{"formula": "rhombohedral Fe4CoGe2", "sg": "R-3m", "xc": "DFT (r2SCAN)", "largest atomic moment [μB]": 2.74, "magnetisation [T]": 1.53, "size of the spin polarisation at Fermi level [%]": 32, "lead of parallel spins over the best other order [meV per magnetic atom]": 23}
{"formula": "LiMn2Te3", "sg": "Imm2", "xc": "DFT (r2SCAN)", "formation energy [eV per atom]": -0.61}
{"formula": "tetragonal Sc6Fe16Ga7Sb", "sg": "I4/mmm", "xc": "DFT (r2SCAN)", "magnetic moment [μB per atom]": 0.00}
{"formula": "monoclinic YSbO4", "sg": "P2/c", "xc": "r2SCAN's harmonic phonons", "zero-point shift of the gap at a fixed lattice, with r2SCAN's phonons [meV]": -543, "shift of the gap at 300 K at a fixed lattice, with r2SCAN's phonons [meV]": -695}
{"formula": "hexagonal Cu3Co2ScO6", "sg": "P63/mcm", "xc": "r2SCAN+U", "formation energy [eV per atom]": -1.56}
{"formula": "orthorhombic CuNiVO4", "sg": "Cmcm", "xc": "DFT (r2SCAN)", "bulk modulus [GPa]": 150}
{"formula": "monoclinic Ba2LuAlO5", "sg": "P21/m", "xc": "DFT (r2SCAN)", "shear modulus [GPa]": 54, "Young's modulus [GPa]": 136}
{"formula": "monoclinic tungsten trioxide", "sg": "C2", "xc": "DFT (r2SCAN)", "magnetic moment [μB per atom]": 0.00}
{"formula": "cubic PdPtCu6", "sg": "Fm-3m", "xc": "DFT (r2SCAN)", "bulk modulus [GPa]": 180}
{"formula": "monoclinic YAlSe2Cl2", "sg": "P2/c", "xc": "hybrid DFT (HSE06)", "calculated least direct gap [eV]": 4.24}
{"formula": "orthorhombic MgCd2Sb6", "sg": "F222", "case": "temperature: 600, bands: hse06, carriers: electrons, doping: 19", "xc": "phonons at Γ and the response to a field (r2SCAN+rVV10)", "static permittivity, as AMSET was given it": 22.0, "polar phonon's effective energy [meV]": 11}
{"formula": "monoclinic Ni2FeF6", "sg": "P21/c", "xc": "r2SCAN+U", "formation energy [eV per atom]": -2.38}
{"formula": "monoclinic TeS2O8", "sg": "C2", "xc": "hybrid DFT (HSE06)", "calculated band gap [eV]": 5.00}
{"formula": "rhombohedral Na4CaBi2", "sg": "R-3m", "xc": "G0W0 from r2SCAN (with r2SCAN's spin-orbit coupling added)", "calculated least direct gap by G0W0 with spin-orbit coupling [eV]": 0.60, "calculated excess of the least direct gap over the band gap by G0W0 with spin-orbit coupling [eV]": 0.00}
{"formula": "layered lithium niobite", "case": "temperature: 300", "xc": "DFT (r2SCAN)", "lattice thermal conductivity in its best direction at 300 K by the Boltzmann equation in r2SCAN [W/(m K)]": 27.58, "mean lattice thermal conductivity with one isotope of each element at 300 K by the Boltzmann equation in r2SCAN [W/(m K)]": 20.42, "share of the heat-carrying phonons' scattering that is by four-phonon collisions at 300 K by the Boltzmann equation in r2SCAN [%]": 16.0, "free path beyond which half of the heat is carried at 300 K by the Boltzmann equation in r2SCAN [nm]": 22.2, "lattice thermal conductivity along a at 300 K by the Boltzmann equation in r2SCAN [W/(m K)]": 27.58, "lattice thermal conductivity along b at 300 K by the Boltzmann equation in r2SCAN [W/(m K)]": 27.58}
{"formula": "NaTiO(AsO4)", "sg": "P21/c", "xc": "HSE06+D3", "formation energy [eV per atom]": -2.24}
{"formula": "monoclinic Cs3AlBi2", "sg": "P21/c", "case": "(100) surface plane", "xc": "r2SCAN+rVV10", "ionization energy [eV]": 1.89}
{"formula": "calcite-type aluminum orthoborate", "xc": "DFT (r2SCAN)", "electronic permittivity": 3.04, "lowest optical vibration at Γ [cm⁻¹]": 323, "highest vibration at Γ, with the longitudinal shift [cm⁻¹]": 1455}
{"formula": "hexagonal mercuric oxide", "sg": "P63/mmc", "xc": "hybrid DFT (HSE06)", "remark": "without spin-orbit coupling", "calculated band gap [eV]": 0.00, "measured": "HgO (Pnma): band gap = 1.9 eV (powder)"}
{"formula": "Ag2AlBO4", "sg": "I-4", "xc": "B3LYP", "formation energy [eV per atom]": -1.90}
{"formula": "monoclinic GaAl5Te9", "sg": "Cm", "case": "gap: HSE06, wavelength: 589, thickness: 500", "xc": "an independent-particle absorption spectrum (r2SCAN, shifted to HSE06's gap)", "calculated height of the onset of absorption above the band gap [eV]": 0.28, "refractive index at 589 nm": 2.97, "birefringence at 589 nm": 0.130}
{"formula": "CaSO4", "sg": "I-42m", "xc": "hybrid DFT (HSE06)", "calculated band gap [eV]": 7.91}
{"formula": "hexagonal Ba2SrC6F5", "sg": "P-6m2", "xc": "DFT (r2SCAN)", "volume [Å³ per atom]": 13.2}
{"formula": "Bi3O3S", "sg": "R-3", "xc": "DFT (r2SCAN)", "volume [Å³ per atom]": 20.2}